First-principles data

* Sc2Se3 (Pnma, No. 62): r2SCAN meta-GGA formation energy from the elements -1.84 eV atom⁻¹
* Au9CuAg2 (Cmmm, No. 65): DFT (PBEsol) formation energy from the elements -0.02 eV atom⁻¹
* SrAgGa6 (P4/mmm): DFT (PBEsol) formation energy from the elements -0.29 eV atom⁻¹
* YZn3 (Pnma, No. 62): r2SCAN meta-GGA formation energy from the elements -0.41 eV atom⁻¹ [experiment: formation enthalpy = -158.2 kJ/mol (powder, 298 K, zinc vapour pressure by dew point)]